{"compound": "trigonal Cd2Cl3Br", "space_group": "P3m1", "method": "PBE+D3(BJ)", "volume per atom [A^3/atom]": 26.0}
{"compound": "rhombohedral PtCoSi4", "space_group": "R-3m", "system": "pressurized to 16 GPa", "method": "SevenNet-l3i5 (machine-learned potential)", "volume per atom [A^3/atom]": 13.2}
{"compound": "monoclinic AgCrO2", "space_group": "C2/m", "system": "-1.5% equibiaxial strain in (010)", "method": "SevenNet-l3i5 (machine-learned potential)", "volume per atom [A^3/atom]": 12.5, "measured": "unstrained AgCrO2 (R-3m): volume 11.90 Å³/atom (diffraction)"}
{"compound": "rhombohedral PbZnS2", "space_group": "R-3m", "system": "-4.5% equibiaxial strain in (0001)", "method": "rev-vdW-DF2", "volume per atom [A^3/atom]": 24.3}
{"compound": "SnWO5", "space_group": "Pm", "system": "+0.8% biaxial strain in the (001) plane", "method": "SevenNet-l3i5 (machine-learned potential)", "volume per atom [A^3/atom]": 14.5}
{"compound": "HfTaMoC3", "space_group": "P-3m1", "system": "at 5 GPa", "method": "DFT-r2SCAN", "volume per atom [A^3/atom]": 11.1}
{"compound": "orthorhombic Zr2MoN3", "space_group": "Immm", "method": "SevenNet-l3i5 (machine-learned potential)", "volume per atom [A^3/atom]": 11.8}
{"compound": "orthorhombic Na3CuO2", "space_group": "Ibam", "system": "-1.6% equibiaxial strain in (001)", "method": "DFT-PBEsol", "volume per atom [A^3/atom]": 13.3}
{"compound": "monoclinic GeSiN2O", "space_group": "Cc", "system": "ordered Cc structure with 71% unlike-atom pairs", "method": "DFT-PBEsol", "volume per atom [A^3/atom]": 12.9}
{"compound": "tetragonal ZrS2", "space_group": "P42/nmc", "method": "PBE+D3(BJ)", "volume per atom [A^3/atom]": 20.1}
{"compound": "cubic AlN", "space_group": "Fm-3m", "system": "pressurized to 6 GPa", "method": "DFT-PBE", "volume per atom [A^3/atom]": 8.3, "measured": "AlN (P63mc) at ambient pressure: volume 10.43 Å³/atom (diffraction)"}
{"compound": "CuAl3", "space_group": "C2/m", "method": "DFT-PBE", "volume per atom [A^3/atom]": 15.2}
{"compound": "cubic PtGe", "space_group": "P213", "method": "DFT-PBE", "volume per atom [A^3/atom]": 16.8, "measured": "PtGe (Pnma): volume 16.14 Å³/atom (diffraction)"}
{"compound": "tetragonal MnFe2Ni9", "space_group": "P4/mmm", "system": "+1.5% equibiaxial strain in (110)", "method": "DFT-PBEsol", "volume per atom [A^3/atom]": 10.9}
{"compound": "α-Pt2Si", "system": "+1% equibiaxial strain in (001)", "method": "revPBE", "volume per atom [A^3/atom]": 16.2, "measured": "unstrained Pt2Si (I4/mmm): volume 15.49 Å³/atom (diffraction)"}
{"compound": "GaP", "space_group": "R-3m", "method": "DFT-PBE", "volume per atom [A^3/atom]": 21.1, "measured": "GaP (F-43m): volume 20.24 Å³/atom (diffraction)"}